{"formula": "Pb6S5Se", "sg": "C2/m", "xc": "DFT-PBE", "minimum optical phonon frequency ω_min at the Γ point (imaginary modes negative) [cm⁻¹]": 37.01}
{"formula": "In2NaKTe4", "sg": "I422", "xc": "DFT-PBEsol", "volume per atom [Å^3/atom]": 32}
{"formula": "CdPbS2", "sg": "R-3m", "case": "(10-10) face, 6.9 Å film", "xc": "SCAN", "remark": "doubtful: it includes the strain energy of another functional's geometry", "surface energy γ [J/m^2]": 0.5}
{"formula": "La2SSe2", "sg": "P-6m2", "case": "(11-20) face, 7.0 Å film", "xc": "DFT-PBE", "mean distance to the closest neighbouring atom [Å]": 2.805, "distance between the top and bottom atomic planes of the slab [Å]": 4.759, "minimum interatomic distance [Å]": 2.614}
{"formula": "TiHfS2Se2", "sg": "P2/m", "xc": "DFT (r2SCAN)", "D(E) averaged from about 0.4 eV below to about 0.4 eV above E_F [states/eV per atom]": 0.142}
{"formula": "W2S3Se", "sg": "Cm", "case": "2D sheet, 3 layers", "xc": "PBE+D3(BJ)", "mean distance to the closest neighbouring atom [Å]": 2.428, "geometric thickness (center to center of the outermost atoms) [Å]": 15.68, "average interlayer spacing [Å]": 6.184}
{"formula": "NiTiGe2", "sg": "Pmn21", "case": "(100) face, 7.7 Å film", "xc": "DFT-PBE", "remark": "doubtful: it includes the strain energy of another functional's geometry", "surface energy γ [J/m^2]": 1.0}
{"formula": "GeSi2N4", "sg": "P21/m", "case": "(010) face, 5.9 Å film", "xc": "DFT-PBE", "electron affinity [eV]": 4.5}
{"formula": "LiCsBr2", "sg": "P4/nmm", "case": "neutral vacancy on the bromine sublattice (6-fold site), 32-atom cell, from the pure elements", "xc": "RPBE", "remark": "doubtful: it includes the strain energy of another functional's geometry", "defect formation enthalpy ΔH_f [eV]": 4.9}
{"formula": "ZrWN2", "sg": "P-6m2", "xc": "DFT-PBEsol", "formation energy per atom [eV per atom]": -0.9}
{"formula": "Bi4O4Br3Cl", "sg": "I4mm", "xc": "PBE+D3(BJ)", "ρ [g/cm^3]": 7.967, "mean distance to the closest neighbouring atom [Å]": 2.608, "lattice parameter a [Å]": 5.555, "cell length c [Å]": 15.87, "Br–neighbour distance averaged over the 18 closest atoms [Å]": 3.595, "Cl–neighbour distance averaged over the 18 closest atoms [Å]": 3.559}
{"formula": "BiSbGa2Te6", "sg": "Pm", "case": "sheet, 2 layers", "xc": "DFT (LDA)", "remark": "doubtful", "electron affinity [eV]": 4.8}
{"formula": "CoMnSi", "sg": "Pnma", "case": "(001) face, 6.8 Å film", "xc": "MACE-MPA-0 (machine-learned potential)", "surface energy γ [J/m^2]": 2.2}
{"formula": "GaInScN3", "sg": "P3m1", "case": "(11-20) face, 6.3 Å film", "xc": "RPBE", "electron affinity [eV]": 4.1}
{"formula": "SnGeSe4", "sg": "C2/m", "case": "2D sheet, 1 layer", "xc": "PBE+D3(BJ)", "formation energy per atom [eV per atom]": -0.2}
{"formula": "α-cristobalite germanium(IV) oxide", "sg": "P41212", "case": "(001) face, 11.0 Å film", "xc": "PBE+D3(BJ)", "electron affinity [eV]": 6.0}
{"formula": "Ga3InAs4", "sg": "Cm", "case": "(010) face, 8.2 Å film", "xc": "DFT-PBE", "remark": "doubtful: it includes the strain energy of another functional's geometry", "surface energy γ [J/m^2]": 0.4}
{"formula": "SnPbRb2Cl6", "sg": "P4/m", "xc": "PET-OMat-S (machine-learned potential)", "compression modulus [GPa]": 21}
{"formula": "aluminium nitride (AlN)", "case": "silicon at the aluminum position in a sheet, 1 in 16", "xc": "DFT (LDA)", "remark": "doubtful: the k-mesh, or the interpolation on it, may be too coarse", "electron work function [eV]": 2.7}
{"formula": "gamma-indium(II) selenide", "case": "2D sheet, 3 layers", "lab value": "InSe (layered, R3m): electron affinity = 4.45 eV (few layers)", "xc": "hybrid DFT (HSE06)", "electron affinity [eV]": 4.4}
{"formula": "In3Al2GaN6", "sg": "Cm", "xc": "DFT-PBEsol", "formation energy per atom [eV per atom]": -0.5}
{"formula": "Al4AsP3", "sg": "P-43m", "xc": "PBE+D3(BJ)", "shear modulus (VRH average) [GPa]": 45.77, "VRH-averaged elastic modulus E [GPa]": 116.1, "ω_max(Γ) of the simulation cell [cm⁻¹]": 429.6, "mixing energy relative to AlAs and AlP in the F-43m structure [meV atom⁻¹]": 5.640, "ν_VRH": 0.269, "empirically estimated Vickers hardness [GPa]": 6.911}
{"formula": "AlGa3N3P", "sg": "P3m1", "case": "cadmium at the gallium position (site 3 of 3), 1 in 12", "xc": "PET-MAD-S 1.6 (machine-learned potential)", "ΔE_sub [eV]": 1.6}
{"formula": "Ni2PdCo3Fe6", "sg": "Cmmm", "case": "neutral palladium antisite on the iron site (next to 4 Co, 4 Fe, 2 Ni and 2 Pd), 24-atom cell, from the pure elements", "xc": "MACE-MPA-0 (machine-learned potential)", "defect formation enthalpy ΔH_f [eV]": 0.1}